Benchmark for Ce3(BO3)2Cl3 (P63/m)

Volume. Calculations give 15.36 Å³/atom with r2SCAN+U. Experiment gives 15.21 Å³/atom (diffraction).